Relaxed structures from a DFT study of Er on Mo's site in MoS2 (R3m)

They can include metastable forms and reference structures, such as a clean host or a free molecule. Learned potentials proposed many of the starting structures, and made any amorphous part.

A periodic cell (ErMo15S32, charge -1), relaxed in r2SCAN+rVV10 with forces of up to 0.12 eV/Å left:
48
Lattice="6.3508 -3.6667 -6.1949 0 7.3333 -6.1949 6.3508 3.6667 6.1949" pbc="T T T"
S 6.356 -1.62 -7.778
S 4.762 0.973 -7.764
S 7.948 0.974 -7.763
S 3.219 3.633 -7.767
S 9.49 3.634 -7.765
S 6.354 3.665 -7.774
S 1.761 6.318 -7.789
S 10.95 6.318 -7.791
S 4.815 6.403 -7.764
S 7.893 6.403 -7.764
Mo 4.765 -0.82 -6.192
Mo 7.943 -0.818 -6.19
Mo 3.187 1.838 -6.198
Mo 9.522 1.839 -6.196
Mo 6.354 1.865 -6.198
Mo 1.662 4.532 -6.204
Mo 11.047 4.533 -6.205
Mo 4.792 4.57 -6.206
Mo 7.917 4.571 -6.206
Er 0.003 7.328 -6.196
Mo 3.261 7.292 -6.198
Mo 9.447 7.293 -6.201
S 6.354 -1.62 -4.605
S 4.761 0.981 -4.625
S 7.947 0.982 -4.624
S 3.222 3.641 -4.636
S 9.488 3.643 -4.636
S 6.354 3.675 -4.632
S 1.766 6.317 -4.609
S 10.943 6.318 -4.609
S 4.817 6.399 -4.64
S 7.893 6.4 -4.64
S 7.94 4.58 -1.55
S 3.161 1.83 -1.531
S 6.353 1.841 -1.549
S 9.546 1.831 -1.533
S 4.768 4.579 -1.549
S 6.354 7.34 -1.542
Mo 6.353 -0.002 -0.006
Mo 4.757 2.747 0.006
Mo 7.949 2.747 0.004
Mo 6.354 5.501 0.001
S 3.16 1.825 1.535
S 9.547 1.826 1.532
S 6.354 7.352 1.526
S 6.355 1.836 1.553
S 4.768 4.585 1.557
S 7.942 4.585 1.555

A periodic cell (ErMo15S32, charge -1, atomic moments summing to 1.7 μB), relaxed in r2SCAN+rVV10 with forces of up to 0.13 eV/Å left:
48
Lattice="6.3508 -3.6667 -6.1949 0 7.3333 -6.1949 6.3508 3.6667 6.1949" pbc="T T T"
S 6.354 -1.646 -7.794
S 4.762 0.957 -7.761
S 7.947 0.956 -7.761
S 3.231 3.635 -7.775
S 9.477 3.636 -7.775
S 6.354 3.665 -7.769
S 1.76 6.321 -7.8
S 10.949 6.322 -7.8
Mo 4.755 -0.841 -6.194
Mo 7.955 -0.842 -6.194
Mo 3.185 1.841 -6.198
Mo 9.524 1.841 -6.199
Mo 6.354 1.856 -6.199
Mo 1.702 4.534 -6.199
Mo 11.006 4.534 -6.2
Mo 4.789 4.575 -6.201
Mo 7.919 4.575 -6.202
Er 0.004 7.322 -6.188
Mo 3.271 7.316 -6.2
Mo 6.355 7.32 -6.199
Mo 9.435 7.315 -6.2
S 6.354 -1.641 -4.592
S 4.76 0.963 -4.631
S 7.949 0.962 -4.632
S 3.234 3.635 -4.623
S 9.475 3.635 -4.623
S 6.354 3.669 -4.632
S 1.771 6.315 -4.59
S 10.937 6.315 -4.591
S 4.812 6.403 -4.63
S 7.896 6.402 -4.629
S 4.81 -0.93 -1.572
S 7.898 -0.931 -1.574
S 4.773 4.59 -1.554
S 7.937 4.59 -1.554
S 3.174 1.831 -1.544
S 6.354 1.838 -1.548
S 9.535 1.832 -1.544
S 6.354 7.374 -1.527
Mo 4.759 2.756 -0.001
Mo 7.95 2.756 -0.001
Mo 6.354 5.516 -0.002
S 3.174 1.829 1.538
S 6.354 1.837 1.546
S 9.535 1.828 1.537
S 6.354 7.381 1.516
S 4.772 4.592 1.553
S 7.937 4.591 1.553

A periodic cell (ErMo15S32, charge +1), relaxed in r2SCAN+rVV10 with forces of up to 0.13 eV/Å left:
48
Lattice="6.3508 -3.6667 -6.1949 0 7.3333 -6.1949 6.3508 3.6667 6.1949" pbc="T T T"
S 6.354 -1.636 -7.766
S 4.756 0.96 -7.752
S 7.954 0.958 -7.754
S 3.251 3.624 -7.783
S 9.457 3.622 -7.788
S 6.353 3.661 -7.769
S 1.783 6.309 -7.79
S 10.925 6.311 -7.792
Mo 4.753 -0.841 -6.186
Mo 7.958 -0.843 -6.187
Mo 3.171 1.84 -6.195
Mo 6.355 1.854 -6.194
Mo 1.745 4.526 -6.199
Mo 10.963 4.524 -6.204
Mo 4.791 4.576 -6.201
Mo 7.917 4.577 -6.205
Mo 3.289 7.318 -6.202
Mo 6.355 7.32 -6.198
Mo 9.414 7.315 -6.206
S 6.355 -1.638 -4.612
S 4.754 0.971 -4.629
S 7.958 0.97 -4.631
S 3.253 3.627 -4.613
S 9.456 3.627 -4.618
S 6.356 3.671 -4.63
S 1.792 6.305 -4.606
S 10.911 6.302 -4.609
S 4.824 6.404 -4.625
S 7.884 6.402 -4.625
S 4.823 -0.932 -1.577
S 7.882 -0.932 -1.582
S 4.779 4.593 -1.559
S 7.934 4.593 -1.557
S 3.176 1.829 -1.549
S 6.355 1.844 -1.543
S 9.535 1.83 -1.549
S 6.355 7.401 -1.52
Mo 4.749 2.76 -0.001
Mo 7.961 2.759 0
Mo 3.188 5.506 -0.004
Mo 6.356 5.529 -0.007
Er 6.354 10.964 0.004
S 3.182 1.826 1.548
S 6.355 1.844 1.539
S 9.527 1.823 1.547
S 6.351 7.413 1.501
S 4.781 4.598 1.554
S 7.927 4.596 1.556

A periodic cell (ErMo15S32, charge +1, atomic moments summing to 1.7 μB), relaxed in r2SCAN+rVV10 with forces of up to 0.16 eV/Å left:
48
Lattice="6.3508 -3.6667 -6.1949 0 7.3333 -6.1949 6.3508 3.6667 6.1949" pbc="T T T"
S 6.351 -1.613 -7.796
S 4.752 0.978 -7.773
S 7.95 0.978 -7.773
S 6.351 3.66 -7.782
S 1.773 6.314 -7.812
S 10.932 6.315 -7.814
Mo 4.759 -0.808 -6.204
Mo 7.944 -0.808 -6.204
Mo 6.351 1.857 -6.206
Mo 1.67 4.523 -6.216
Mo 11.032 4.523 -6.219
Mo 4.788 4.574 -6.216
Mo 7.915 4.574 -6.217
Mo 3.278 7.275 -6.216
Mo 9.425 7.275 -6.218
S 6.351 -1.623 -4.62
S 4.75 0.984 -4.635
S 7.953 0.984 -4.636
S 3.218 3.638 -4.643
S 9.485 3.638 -4.644
S 6.352 3.672 -4.643
S 1.772 6.317 -4.621
S 10.93 6.315 -4.622
S 4.821 6.397 -4.639
S 7.882 6.397 -4.641
S 4.823 -0.938 -1.593
S 7.879 -0.938 -1.593
S 6.352 1.837 -1.571
S 4.771 4.571 -1.569
S 7.932 4.572 -1.569
S 3.133 7.295 -1.588
S 6.352 7.339 -1.56
S 9.569 7.295 -1.586
S 3.156 1.827 -1.547
S 9.546 1.828 -1.548
Mo 6.351 0.002 -0.017
Mo 4.759 2.74 -0.011
Mo 7.944 2.741 -0.011
Mo 3.184 5.5 -0.014
Mo 6.351 5.504 -0.016
Mo 9.518 5.5 -0.013
S 3.157 1.822 1.519
S 6.352 1.835 1.546
S 9.545 1.821 1.518
S 4.773 4.575 1.545
S 7.929 4.575 1.546
S 6.35 7.351 1.514
Er 6.351 3.657 6.171

A periodic cell (ErMo15S32, atomic moments summing to 0.9 μB), relaxed in r2SCAN+rVV10 with forces of up to 0.13 eV/Å left:
48
Lattice="6.3508 -3.6667 -6.1949 0 7.3333 -6.1949 6.3508 3.6667 6.1949" pbc="T T T"
S 6.355 -1.625 -7.776
S 4.76 0.97 -7.757
S 7.95 0.969 -7.758
S 3.232 3.628 -7.776
S 9.477 3.628 -7.777
S 6.354 3.666 -7.77
S 1.772 6.311 -7.792
S 10.938 6.312 -7.793
Mo 4.763 -0.827 -6.19
Mo 7.948 -0.828 -6.19
Mo 3.18 1.84 -6.195
Mo 9.528 1.841 -6.196
Mo 6.355 1.863 -6.195
Mo 1.702 4.528 -6.202
Mo 11.006 4.527 -6.204
Mo 4.787 4.575 -6.204
Mo 7.921 4.576 -6.205
Mo 3.276 7.306 -6.202
Mo 6.354 7.325 -6.2
Mo 9.429 7.303 -6.204
S 6.354 -1.629 -4.609
S 4.758 0.977 -4.626
S 7.952 0.977 -4.626
S 3.234 3.635 -4.623
S 9.474 3.636 -4.624
S 6.355 3.677 -4.632
S 1.778 6.311 -4.607
S 10.929 6.311 -4.609
S 4.819 6.402 -4.633
S 7.889 6.401 -4.632
S 4.818 -0.931 -1.574
S 7.888 -0.932 -1.577
S 4.772 4.585 -1.552
S 7.937 4.585 -1.552
S 3.168 1.83 -1.541
S 6.354 1.842 -1.545
S 9.542 1.83 -1.541
S 6.355 7.365 -1.532
Mo 4.752 2.752 0.003
Mo 7.957 2.752 0.003
Mo 6.355 5.512 -0.001
Er 6.354 10.981 -0.003
S 3.168 1.825 1.54
S 6.355 1.839 1.545
S 9.541 1.823 1.538
S 6.353 7.376 1.517
S 4.773 4.589 1.557
S 7.937 4.589 1.557

A periodic cell (ErMo15S32, atomic moments summing to 2.6 μB), relaxed in r2SCAN+rVV10 with forces of up to 0.15 eV/Å left:
48
Lattice="6.3508 -3.6667 -6.1949 0 7.3333 -6.1949 6.3508 3.6667 6.1949" pbc="T T T"
S 6.354 -1.631 -7.8
S 4.758 0.97 -7.763
S 7.951 0.97 -7.764
S 3.22 3.638 -7.77
S 9.489 3.638 -7.77
S 6.354 3.664 -7.768
S 1.763 6.326 -7.806
S 10.948 6.326 -7.807
Mo 4.755 -0.815 -6.194
Mo 7.953 -0.814 -6.194
Mo 3.176 1.838 -6.197
Mo 6.354 1.856 -6.197
Mo 1.673 4.528 -6.2
Mo 11.035 4.528 -6.201
Mo 4.79 4.577 -6.201
Mo 7.919 4.577 -6.201
Er 0.004 7.334 -6.191
Mo 3.275 7.287 -6.201
Mo 9.434 7.287 -6.202
S 6.354 -1.629 -4.588
S 4.756 0.975 -4.626
S 7.953 0.975 -4.626
S 3.221 3.64 -4.628
S 9.488 3.64 -4.629
S 6.355 3.669 -4.631
S 1.77 6.32 -4.589
S 10.938 6.32 -4.59
S 4.818 6.4 -4.624
S 7.891 6.4 -4.625
S 4.818 -0.933 -1.578
S 7.891 -0.933 -1.578
S 6.354 1.839 -1.559
S 4.774 4.579 -1.557
S 7.935 4.579 -1.556
S 3.164 1.832 -1.536
S 9.544 1.832 -1.537
S 6.355 7.349 -1.541
Mo 6.354 0 -0.003
Mo 4.767 2.749 0
Mo 7.942 2.749 0
Mo 3.182 5.505 -0.003
Mo 6.354 5.508 -0.002
S 3.164 1.827 1.532
S 9.545 1.827 1.531
S 6.354 7.358 1.527
S 6.355 1.837 1.558
S 4.774 4.581 1.557
S 7.934 4.581 1.557

A periodic cell (ErMo15S32, charge -3), relaxed in r2SCAN+rVV10 with forces of up to 0.13 eV/Å left:
48
Lattice="6.3508 -3.6667 -6.1949 0 7.3333 -6.1949 6.3508 3.6667 6.1949" pbc="T T T"
Er 6.352 3.667 -12.356
S 6.352 -1.666 -7.797
S 6.352 3.666 -7.751
S 1.731 6.337 -7.788
S 10.973 6.337 -7.789
S 4.765 0.95 -7.749
S 7.939 0.951 -7.748
S 3.208 3.65 -7.748
S 9.496 3.651 -7.746
S 4.797 6.402 -7.741
S 7.909 6.401 -7.741
Mo 4.751 -0.843 -6.18
Mo 7.952 -0.842 -6.178
Mo 3.195 1.843 -6.184
Mo 9.509 1.843 -6.182
Mo 6.352 1.854 -6.184
Mo 1.65 4.536 -6.179
Mo 11.054 4.537 -6.177
Mo 4.785 4.572 -6.182
Mo 7.919 4.572 -6.181
Mo 3.248 7.307 -6.176
Mo 6.352 7.315 -6.179
Mo 9.457 7.307 -6.175
S 6.351 -1.646 -4.551
S 4.764 0.955 -4.615
S 7.939 0.956 -4.614
S 3.211 3.644 -4.614
S 9.493 3.646 -4.612
S 6.352 3.664 -4.616
S 1.749 6.324 -4.552
S 10.962 6.329 -4.553
S 4.801 6.399 -4.615
S 7.905 6.4 -4.613
S 3.166 1.826 -1.517
S 6.351 1.83 -1.53
S 9.536 1.825 -1.518
S 4.763 4.584 -1.531
S 7.939 4.584 -1.532
S 6.35 7.35 -1.518
Mo 4.76 2.748 0.019
Mo 7.942 2.748 0.018
Mo 6.351 5.507 0.018
S 3.162 1.825 1.55
S 9.541 1.826 1.549
S 6.352 7.353 1.548
S 6.352 1.831 1.569
S 4.761 4.586 1.568
S 7.943 4.586 1.567

A periodic cell (ErMo15S32, charge -2, atomic moments summing to 0.8 μB), relaxed in r2SCAN+rVV10 with forces of up to 0.14 eV/Å left:
48
Lattice="6.3508 -3.6667 -6.1949 0 7.3333 -6.1949 6.3508 3.6667 6.1949" pbc="T T T"
S 6.355 -1.633 -7.81
S 4.764 0.966 -7.771
S 7.944 0.967 -7.769
S 3.215 3.642 -7.772
S 9.491 3.642 -7.77
S 6.354 3.667 -7.777
S 1.754 6.325 -7.812
S 10.955 6.325 -7.816
Mo 4.758 -0.829 -6.205
Mo 7.947 -0.828 -6.202
Mo 3.191 1.843 -6.204
Mo 9.516 1.842 -6.201
Mo 6.353 1.862 -6.204
Mo 1.656 4.536 -6.21
Mo 11.05 4.535 -6.209
Mo 4.789 4.572 -6.208
Mo 7.917 4.572 -6.207
Mo 3.256 7.301 -6.204
Mo 6.354 7.325 -6.204
Mo 9.451 7.301 -6.208
S 6.351 -1.639 -4.602
S 4.763 0.967 -4.635
S 7.942 0.969 -4.632
S 3.215 3.646 -4.64
S 9.491 3.647 -4.638
S 6.353 3.671 -4.636
S 1.752 6.326 -4.604
S 10.956 6.328 -4.606
S 4.808 6.401 -4.642
S 7.901 6.402 -4.642
S 4.809 -0.93 -1.573
S 7.899 -0.932 -1.573
S 6.352 1.837 -1.555
S 4.765 4.584 -1.554
S 7.94 4.584 -1.556
S 3.165 1.831 -1.541
S 9.54 1.83 -1.545
S 6.353 7.344 -1.547
Mo 4.76 2.749 -0.003
Mo 7.946 2.75 -0.005
Mo 6.353 5.505 -0.005
S 3.16 1.825 1.526
S 6.354 1.835 1.546
S 9.546 1.826 1.522
S 4.765 4.587 1.549
S 7.943 4.586 1.547
S 6.353 7.355 1.52
Er 6.353 3.665 6.178

A periodic cell (ErMo31S64, charge -1), relaxed in r2SCAN+rVV10:
96
Lattice="-12.7017 0 0 -6.3508 -11 0 -6.3508 -3.6667 12.3898" pbc="T T T"
Mo -12.701 -10.997 -0.001
Er -6.352 -10.996 0.007
Mo -14.291 -8.246 0.001
Mo -11.113 -8.246 0.001
Mo -7.946 -8.156 0.002
Mo -4.757 -8.155 0.002
Mo -12.702 -5.493 0.001
Mo -9.524 -5.493 -0.001
Mo -6.351 -5.465 0
Mo -3.176 -5.493 0
Mo -11.042 -2.796 0
Mo -7.913 -2.759 -0.001
Mo -4.787 -2.759 -0.001
Mo -1.659 -2.795 0
Mo -9.446 -0.035 0.001
Mo -3.256 -0.032 0.001
S -15.89 -9.169 1.535
S -9.515 -9.168 1.536
S -12.702 -3.649 1.535
S -12.702 -9.159 1.556
S -6.351 -8.966 1.594
S -14.287 -6.413 1.556
S -11.117 -6.413 1.555
S -7.948 -6.358 1.563
S -4.754 -6.357 1.563
S -9.486 -3.695 1.562
S -6.351 -3.66 1.571
S -3.215 -3.694 1.562
S -10.946 -1.009 1.593
S -1.756 -1.008 1.596
S -7.888 -0.93 1.562
S -4.812 -0.929 1.562
S -19.053 -10.996 4.632
S -15.875 -10.997 4.636
S -12.702 -10.996 4.638
S -9.528 -10.997 4.636
S -17.465 -8.243 4.636
S -14.291 -8.247 4.634
S -11.112 -8.246 4.634
S -7.938 -8.243 4.636
S -15.878 -5.495 4.638
S -12.701 -5.494 4.634
S -9.525 -5.495 4.638
S -6.351 -5.495 4.642
S -14.291 -2.746 4.636
S -11.112 -2.746 4.636
S -7.939 -2.746 4.642
S -4.763 -2.745 4.642
Mo -19.052 -12.829 6.188
Mo -15.877 -12.829 6.193
Mo -12.702 -12.828 6.196
Mo -9.526 -12.829 6.193
Mo -17.464 -10.079 6.188
Mo -14.29 -10.079 6.19
Mo -11.114 -10.079 6.19
Mo -7.939 -10.079 6.188
Mo -15.877 -7.329 6.19
Mo -12.702 -7.329 6.186
Mo -9.526 -7.329 6.19
Mo -6.351 -7.329 6.193
Mo -14.289 -4.579 6.19
Mo -11.114 -4.579 6.19
Mo -7.939 -4.579 6.196
Mo -4.762 -4.579 6.196
S -19.052 -10.995 7.742
S -15.877 -10.994 7.746
S -12.702 -10.991 7.746
S -9.526 -10.994 7.746
S -17.464 -8.246 7.746
S -14.288 -8.245 7.741
S -11.115 -8.245 7.741
S -7.94 -8.246 7.746
S -15.874 -5.498 7.746
S -12.702 -5.497 7.742
S -9.53 -5.497 7.746
S -14.288 -2.746 7.746
S -11.115 -2.746 7.747
S -6.351 -5.496 7.751
S -7.939 -2.745 7.751
S -4.763 -2.745 7.751
S -19.053 -12.823 10.836
S -12.702 -12.639 10.806
S -20.637 -10.081 10.836
S -17.469 -10.081 10.836
S -14.298 -10.027 10.828
S -11.106 -10.026 10.828
S -15.838 -7.36 10.827
S -9.565 -7.36 10.828
S -12.701 -7.328 10.818
S -17.303 -4.672 10.805
S -8.1 -4.671 10.803
S -14.241 -4.596 10.827
S -11.161 -4.596 10.827
S -22.24 -12.835 10.858
S -15.867 -12.834 10.857
S -19.053 -7.317 10.856

A periodic cell (ErMo31S64, charge -3), relaxed in r2SCAN+rVV10:
96
Lattice="-12.7017 0 0 -6.3508 -11 0 -6.3508 -3.6667 12.3898" pbc="T T T"
Er -19.052 -10.996 0.019
Mo -14.289 -8.246 0.007
Mo -11.114 -8.247 0.007
Mo -7.954 -8.174 0.008
Mo -4.748 -8.174 0.008
Mo -12.701 -5.496 0.007
Mo -9.516 -5.491 0.004
Mo -6.351 -5.477 0.004
Mo -3.185 -5.491 0.005
Mo -11.058 -2.797 0.008
Mo -7.921 -2.757 0.005
Mo -4.78 -2.756 0.005
Mo -1.643 -2.796 0.008
Mo -9.454 -0.02 0.009
Mo -6.35 -0.008 0.005
Mo -3.245 -0.02 0.009
S -15.884 -9.167 1.544
S -9.519 -9.167 1.544
S -12.701 -3.654 1.544
S -12.701 -9.164 1.559
S -6.351 -8.991 1.633
S -14.29 -6.413 1.559
S -11.113 -6.413 1.559
S -7.943 -6.374 1.569
S -4.758 -6.374 1.57
S -9.494 -3.687 1.57
S -6.35 -3.664 1.569
S -3.206 -3.687 1.57
S -10.965 -0.999 1.632
S -1.736 -0.999 1.633
S -7.902 -0.929 1.57
S -4.799 -0.929 1.57
S -19.052 -10.997 4.627
S -15.875 -10.997 4.634
S -12.701 -10.998 4.635
S -9.528 -10.997 4.635
S -17.464 -8.246 4.634
S -14.29 -8.248 4.632
S -11.113 -8.248 4.632
S -7.939 -8.246 4.634
S -15.877 -5.497 4.635
S -12.701 -5.496 4.632
S -9.525 -5.497 4.635
S -6.35 -5.496 4.638
S -14.29 -2.748 4.635
S -11.113 -2.749 4.635
S -7.937 -2.748 4.638
S -4.763 -2.748 4.638
Mo -19.052 -12.829 6.187
Mo -15.876 -12.831 6.19
Mo -12.701 -12.83 6.195
Mo -9.526 -12.83 6.191
Mo -17.465 -10.081 6.187
Mo -14.288 -10.08 6.189
Mo -11.114 -10.08 6.19
Mo -7.937 -10.081 6.187
Mo -15.876 -7.331 6.19
Mo -12.702 -7.331 6.187
Mo -9.527 -7.33 6.189
Mo -6.351 -7.33 6.191
Mo -14.289 -4.582 6.19
Mo -11.114 -4.582 6.189
Mo -7.939 -4.581 6.194
Mo -4.762 -4.581 6.195
S -19.052 -10.997 7.744
S -15.877 -10.997 7.746
S -12.702 -10.993 7.745
S -9.526 -10.996 7.746
S -17.464 -8.248 7.746
S -14.288 -8.246 7.745
S -11.116 -8.246 7.744
S -7.939 -8.248 7.746
S -15.873 -5.5 7.745
S -12.701 -5.499 7.745
S -9.53 -5.499 7.745
S -14.289 -2.748 7.746
S -11.114 -2.748 7.746
S -6.351 -5.497 7.752
S -7.938 -2.747 7.752
S -4.763 -2.747 7.752
S -19.053 -12.83 10.843
S -12.701 -12.67 10.781
S -20.64 -10.08 10.843
S -17.465 -10.08 10.843
S -14.293 -10.044 10.831
S -11.11 -10.045 10.831
S -15.848 -7.351 10.831
S -9.555 -7.351 10.831
S -12.701 -7.33 10.83
S -17.326 -4.659 10.782
S -8.077 -4.659 10.781
S -14.257 -4.594 10.832
S -11.146 -4.594 10.831
S -22.236 -12.835 10.863
S -15.869 -12.835 10.862
S -19.052 -7.32 10.862

A periodic cell (ErMo31S64, charge -2, atomic moments summing to 0.8 μB), relaxed in r2SCAN+rVV10:
96
Lattice="-12.7017 0 0 -6.3508 -11 0 -6.3508 -3.6667 12.3898" pbc="T T T"
Er -6.352 -10.996 0.007
Mo -14.29 -8.246 0.003
Mo -11.114 -8.246 0.002
Mo -7.95 -8.164 0.002
Mo -4.753 -8.163 0.003
Mo -12.702 -5.495 0.002
Mo -9.521 -5.492 0
Mo -6.351 -5.471 0.001
Mo -3.181 -5.492 0.001
Mo -11.05 -2.796 0.002
Mo -7.917 -2.758 0
Mo -4.784 -2.758 0.001
Mo -1.652 -2.796 0.002
Mo -9.45 -0.027 0.002
Mo -6.351 -0.002 0.001
Mo -3.251 -0.026 0.002
S -15.888 -9.168 1.538
S -9.517 -9.168 1.538
S -12.702 -3.652 1.537
S -12.702 -9.161 1.556
S -6.351 -8.979 1.608
S -14.289 -6.413 1.556
S -11.115 -6.413 1.556
S -7.946 -6.366 1.564
S -4.756 -6.365 1.565
S -9.491 -3.691 1.564
S -6.351 -3.662 1.569
S -3.211 -3.69 1.565
S -10.956 -1.004 1.608
S -1.746 -1.004 1.609
S -7.895 -0.929 1.564
S -4.806 -0.929 1.564
S -19.053 -10.996 4.628
S -15.876 -10.997 4.633
S -12.702 -10.997 4.635
S -9.528 -10.997 4.633
S -17.465 -8.245 4.633
S -14.291 -8.247 4.63
S -11.113 -8.247 4.631
S -7.939 -8.245 4.634
S -15.878 -5.496 4.635
S -12.702 -5.495 4.631
S -9.526 -5.496 4.635
S -6.351 -5.496 4.638
S -14.291 -2.747 4.633
S -11.113 -2.747 4.634
S -7.938 -2.747 4.638
S -4.764 -2.747 4.638
Mo -19.053 -12.83 6.186
Mo -15.877 -12.83 6.19
Mo -12.702 -12.829 6.193
Mo -9.526 -12.83 6.19
Mo -17.465 -10.08 6.186
Mo -14.29 -10.08 6.188
Mo -11.114 -10.08 6.188
Mo -7.939 -10.08 6.186
Mo -15.877 -7.33 6.188
Mo -12.702 -7.33 6.184
Mo -9.527 -7.33 6.188
Mo -6.351 -7.33 6.19
Mo -14.289 -4.58 6.188
Mo -11.114 -4.58 6.188
Mo -7.939 -4.58 6.193
Mo -4.763 -4.58 6.193
S -19.053 -10.996 7.742
S -15.877 -10.995 7.745
S -12.702 -10.992 7.743
S -9.527 -10.995 7.745
S -17.464 -8.247 7.745
S -14.288 -8.245 7.741
S -11.116 -8.245 7.74
S -7.94 -8.247 7.745
S -15.873 -5.499 7.743
S -12.702 -5.499 7.741
S -9.53 -5.499 7.743
S -14.289 -2.747 7.745
S -11.115 -2.747 7.745
S -6.351 -5.497 7.75
S -7.939 -2.746 7.75
S -4.763 -2.746 7.75
S -19.053 -12.826 10.838
S -12.702 -12.651 10.791
S -20.639 -10.081 10.838
S -17.467 -10.08 10.838
S -14.296 -10.035 10.828
S -11.108 -10.034 10.828
S -15.843 -7.356 10.827
S -9.561 -7.356 10.828
S -12.702 -7.329 10.822
S -17.312 -4.667 10.791
S -8.092 -4.667 10.789
S -14.248 -4.596 10.828
S -11.155 -4.595 10.828
S -22.238 -12.834 10.858
S -15.869 -12.834 10.857
S -19.053 -7.319 10.857

A periodic cell (ErMo15S32, charge +1, net moment 2 μB), relaxed in HSE06:
48
Lattice="6.3508 -3.6667 -6.1949 0 7.3333 -6.1949 6.3508 3.6667 6.1949" pbc="T T T"
S 6.351 -1.595 -7.781
S 4.753 0.987 -7.761
S 7.949 0.987 -7.761
S 3.225 3.624 -7.768
S 9.476 3.624 -7.769
S 6.35 3.663 -7.765
S 1.792 6.304 -7.797
S 10.912 6.305 -7.799
S 4.83 6.393 -7.77
S 7.872 6.393 -7.771
Mo 4.76 -0.784 -6.207
Mo 7.943 -0.783 -6.207
Mo 6.352 1.863 -6.207
Mo 1.691 4.51 -6.217
Mo 11.012 4.509 -6.219
Mo 4.789 4.57 -6.214
Mo 7.914 4.57 -6.215
Mo 3.299 7.265 -6.216
Mo 9.404 7.265 -6.218
S 3.225 3.63 -4.654
S 9.478 3.631 -4.655
S 6.352 3.671 -4.66
S 4.83 6.392 -4.655
S 7.875 6.392 -4.656
S 6.351 -1.604 -4.64
S 4.751 0.989 -4.649
S 7.952 0.99 -4.649
S 1.791 6.305 -4.639
S 10.911 6.304 -4.64
S 6.351 1.841 -1.551
S 3.151 1.825 -1.523
S 9.55 1.826 -1.524
S 4.769 4.574 -1.548
S 7.933 4.575 -1.548
S 6.351 7.346 -1.533
Mo 6.352 0.004 -0.017
Mo 4.76 2.743 -0.011
Mo 7.943 2.743 -0.011
Mo 3.178 5.5 -0.013
Mo 6.351 5.497 -0.014
Mo 9.526 5.5 -0.012
S 3.15 1.818 1.493
S 6.351 1.837 1.528
S 9.552 1.818 1.492
S 4.771 4.577 1.527
S 7.931 4.577 1.527
S 6.351 7.356 1.489
Er 6.351 3.652 6.169

A periodic cell (ErMo15S32, net moment 1 μB), relaxed in HSE06 with forces of up to 0.15 eV/Å left:
48
Lattice="6.3508 -3.6667 -6.1949 0 7.3333 -6.1949 6.3508 3.6667 6.1949" pbc="T T T"
S 6.353 -1.612 -7.769
S 3.233 3.63 -7.755
S 9.474 3.629 -7.756
S 6.353 3.666 -7.753
S 1.784 6.31 -7.785
S 10.917 6.306 -7.785
S 7.879 6.397 -7.758
S 4.761 0.98 -7.742
S 7.952 0.975 -7.742
S 4.822 6.402 -7.748
Mo 4.767 -0.803 -6.194
Mo 7.95 -0.814 -6.194
Mo 3.182 1.839 -6.195
Mo 6.358 1.864 -6.195
Mo 1.704 4.527 -6.202
Mo 11.007 4.515 -6.203
Mo 4.793 4.572 -6.2
Mo 7.915 4.572 -6.201
Mo 3.283 7.297 -6.201
Mo 9.404 7.287 -6.203
S 4.824 6.401 -4.65
S 6.353 -1.616 -4.622
S 4.76 0.983 -4.642
S 7.954 0.978 -4.643
S 3.234 3.634 -4.641
S 9.473 3.633 -4.641
S 6.354 3.672 -4.647
S 1.789 6.308 -4.617
S 10.91 6.303 -4.619
S 7.88 6.395 -4.641
S 3.17 1.833 -1.518
S 6.356 1.843 -1.534
S 9.545 1.827 -1.513
S 4.775 4.587 -1.534
S 7.939 4.586 -1.535
S 6.351 7.362 -1.514
Mo 6.359 -0.001 -0.004
Mo 4.764 2.753 0.001
Mo 7.95 2.753 0.001
Mo 3.179 5.505 0
Mo 6.359 5.506 0
Er 6.349 10.978 -0.004
S 3.168 1.827 1.513
S 6.357 1.839 1.536
S 9.547 1.82 1.508
S 4.776 4.588 1.539
S 7.939 4.587 1.54
S 6.351 7.371 1.5

A periodic cell (ErMo15S32, charge -1), relaxed in HSE06:
48
Lattice="6.3508 -3.6667 -6.1949 0 7.3333 -6.1949 6.3508 3.6667 6.1949" pbc="T T T"
S 6.354 -1.601 -7.76
S 6.354 3.668 -7.755
S 1.779 6.31 -7.773
S 10.93 6.31 -7.775
S 4.759 0.98 -7.745
S 7.949 0.98 -7.744
S 3.219 3.633 -7.745
S 9.489 3.632 -7.746
S 4.821 6.403 -7.744
S 7.888 6.403 -7.745
Mo 4.763 -0.81 -6.194
Mo 7.946 -0.81 -6.193
Mo 3.186 1.838 -6.196
Mo 9.523 1.838 -6.196
Mo 6.355 1.868 -6.197
Mo 1.662 4.527 -6.203
Mo 11.047 4.527 -6.204
Mo 4.793 4.57 -6.203
Mo 7.917 4.57 -6.204
Mo 3.273 7.289 -6.199
Mo 9.437 7.29 -6.201
S 3.223 3.638 -4.654
S 9.487 3.638 -4.654
S 4.823 6.399 -4.656
S 7.888 6.399 -4.657
S 6.354 -1.603 -4.627
S 4.759 0.985 -4.643
S 7.949 0.985 -4.643
S 6.355 3.675 -4.65
S 1.783 6.309 -4.626
S 10.925 6.308 -4.627
S 3.161 1.83 -1.513
S 6.353 1.843 -1.531
S 9.546 1.83 -1.514
S 4.767 4.58 -1.531
S 7.94 4.581 -1.531
S 6.354 7.34 -1.523
Mo 6.356 0 -0.005
Mo 4.76 2.747 0.004
Mo 7.949 2.747 0.003
Mo 6.354 5.498 0.001
Er 6.354 10.987 -0.004
S 3.159 1.824 1.513
S 6.355 1.838 1.536
S 9.548 1.824 1.511
S 4.768 4.584 1.538
S 7.941 4.583 1.537
S 6.354 7.349 1.508
